According to r²SCAN, HoAuSn (P6_3mc) has a volume of 23.2 Å³ per atom. In the lab, HoAuSn (F-43m) shows a volume of 24.22 Å³/atom (diffraction).